Calculated properties

compound & symmetry & case & theory & remark & result & expt. \\
\hline
Pb2Cu2ScCa & #164 & - & LDA & - & average volume per atom 20.7 Å^3/atom & - \\
zircon-type ScVO4 & I41/amd & - & LDA & - & average volume per atom 11.4 Å^3/atom & volume 11.79 Å³/atom (296 K, diffraction) \\
Bi6ZrHf2Ca3 & #12 & - & r2SCAN+SOC & doubtful: it includes the strain energy of another functional's geometry & enthalpy of mixing ΔH_mix from the R-3m end members CaZrBi2 and CaHfBi2 -0.184 meV/atom & - \\
Zn3NF3 & #221 & - & PET-MAD-S 1.6 (machine-learned potential) & - & Hill shear modulus 58.60 GPa; E_Hill 153.9 GPa; elastic stiffness coefficient c11 217.2 GPa; elastic stiffness coefficient c12 97.47 GPa; elastic stiffness coefficient c44 57.77 GPa; Poisson's ratio νH in the Hill approximation 0.313 & - \\
Ba2AgCuSb2 & P-6m2 & on the lattice of Ba2AgCuAs2 & MACE-MPA-0 (machine-learned potential) & - & lowest optical-branch frequency at the BZ center (negative for an imaginary mode) 57.22 cm-1 & - \\
AlPdTe4 & #12 & (001) in-plane biaxial strain of -1.6% & r2SCAN & without LO-TO splitting & highest phonon wavenumber at q = 0 (without LO–TO splitting) 282 cm-1 & - \\
Ga3Al2N4P & #44 & - & PBEsol & - & average volume per atom 12.5 Å^3/atom & - \\
ZrCoBi & F-43m & - & r2SCAN & - & a 6.184 angstrom; theoretical density 10.09 g/cm³; avg. NN distance rNN 2.678 angstrom; minimum distance from Zr to its nearest neighbors 2.678 angstrom; distance from Zr to its farthest first-shell neighbor 2.678 angstrom & a = 6.174 Å (polycrystal, X-ray diffraction) \\